First-principles data

## triclinic As7Ni7RhSSe8 (No. 1)
OFR2 results
heat of formation: -0.37 eV/atom

## BaSrSi2P4 (I-4)
HSEsol results
theoretical band gap: 1.54 eV

## MgPtAl2O6 (P-1)
TASK results
theoretical band gap: 2.75 eV

## tetragonal Al8Hg6PbTe20 (No. 82)
DFT (r2SCAN) results
bulk elastic modulus: 29 GPa

## ramsdellite TiO2 (Pnma)
DFT (r2SCAN) results
theoretical smallest direct gap: 3.08 eV
experiment: TiO2 (anatase, I41/amd): smallest direct gap = 3.5 eV

## (010) orthorhombic Ba3H5I surface (No. 63)
DFT (r2SCAN) results
E_vac − E_VBM: 4.80 eV

## rhombohedral AlO6V3 (No. 148)
DFT (r2SCAN) results
heat of formation: -2.76 eV/atom

## Rh4Ga2Al3 (I4/mmm)
DFT (r2SCAN) results
theoretical band gap: 0.00 eV

## monoclinic BrLiO2Te (No. 11)
r2SCAN+rVV10 results
modulus of rigidity (G): 19 GPa
Young's modulus E: 49 GPa

## SrZnSi (P63/mmc), element: Sr
r2SCAN, initial state alone results
site-averaged Sr 3d5/2 BE (initial-state approximation): 132.91 eV
range of initial-state Sr 3d5/2 binding energies across sites: 0.00 eV

## orthorhombic Li2Mo3S10V2 (No. 63)
DFT (r2SCAN) results
net magnetic moment μ: 0.00 μB/atom

## Ca6Y2O9 (P-31m)
DFT (r2SCAN) results
modulus of rigidity (G): 70 GPa
Young's modulus E: 173 GPa

## orthorhombic B3BiO6 (No. 29)
DFT (r2SCAN) results
V/N: 8.8 A^3/atom
experiment: B3BiO6 (C2): volume = 11.13 Å³/atom (diffraction)

## 6H-AsGa, temperature: 1200
PET-MAD, by classical dynamics at 300 K results
linear thermal expansion coefficient at 300 K from molecular dynamics with a universal interatomic potential: 8.0 ×10⁻⁶ K⁻¹

## tetragonal GaKO2 (No. 122)
r2SCAN+rVV10 results
theoretical band gap: 3.79 eV

## LiNbO3-type FeO3Sc
DFT (PBEsol) results
theoretical band gap: 0.91 eV

## Rb2BeSiTe2Se2 (C2/c)
r2SCAN+rVV10 results
bulk elastic modulus: 24 GPa

## (112) tetragonal AsBaLaO5Zr2 surface (No. 129)
DFT (r2SCAN) results
surface energy: 1.13 J m-2

## orthorhombic CeCsSSe2Zn (No. 63)
DFT (r2SCAN) results
modulus of rigidity (G): 17 GPa
Young's modulus E: 42 GPa

## orthorhombic STeW (No. 58)
a fit to the RPA's screening (on r2SCAN's bands) results
reciprocal screening length: 1.33 Å⁻¹

## orthorhombic GaN4PZn2 (No. 31)
DFT (r2SCAN) results
V/N: 10.6 A^3/atom

## CrVN2 (P-6m2)
DFT (r2SCAN) results
V/N: 8.4 A^3/atom

## PaBeAl3C4 (Cm)
DFT (r2SCAN) results
heat of formation: -0.21 eV/atom

## orthorhombic Bi2Ir3Te9 (No. 63)
DFT (r2SCAN) results
net magnetic moment μ: 0.00 μB/atom

## monoclinic AgF16Ga15O16 (No. 3)
r2SCAN+rVV10 results
ρ_calc: 5.54 g/cm^3
formation energy with respect to competing phases: 44 meV/atom
atomization energy per atom: 4.58 eV/atom

## (010) orthorhombic F2O4Zn5 surface (No. 31)
DFT (r2SCAN) results
surface energy: 0.61 J m-2

## W3MoTe12O48 (P-1)
r2SCANh results
theoretical band gap including spin-orbit coupling: 3.29 eV
ρ_calc: 6.55 g/cm^3
formation energy with respect to competing phases: 17 meV/atom

## trigonal SbTe5 (No. 164)
r2SCAN+D4 results
V/N: 33.1 A^3/atom

## Al3SbI6 (P21), Be on Al's site
the study of a defect (r2SCAN+rVV10, against HSE06's band edges, with one trapped carrier's self-interaction removed) results
E_form (mid-gap Fermi level, growth conditions favoring the defect): 0.33 eV

## (0001) trigonal Ni2Sn2Zn surface (No. 164)
RPBE results
RPBE adsorption energy of CO: -0.61 eV

## NbW10Mo3As (P4/nmm)
DFT (r2SCAN) results
net magnetic moment μ: 0.00 μB/atom

## monoclinic N4NaSi6 (No. 9)
hybrid DFT (HSE06) results
theoretical smallest direct gap: 2.37 eV